Calculations on Ga5P2As3 [I-4m2] with DFT-LDA yield a lattice parameter a of 3.905 Å and a c-axis lattice parameter of 27.63 Å.

With rev-vdW-DF2, we obtain for α-germanium(II) sulfide (at a (100) biaxial strain of +1.2%) a lattice parameter a of 10.55 Å, a lattice parameter b of 3.732 Å and a c-axis lattice parameter of 4.331 Å. As measured, GeS (Pnma) has a = 10.47, b = 3.641, c = 4.297 Å (diffraction, on the paper's own axes).